Ni3AuSi6 (R-3m): theory against experiment

### Lattice constant c
| source | value | notes |
|---|---|---|
| experiment | 33.87 Å | single crystal, single-crystal X-ray diffraction |
| GGA-PBE | 34 Å | calculated |

### Lattice constant a
| source | value | notes |
|---|---|---|
| experiment | 3.769 Å | single crystal, single-crystal X-ray diffraction |
| GGA-PBE | 3.775 Å | calculated |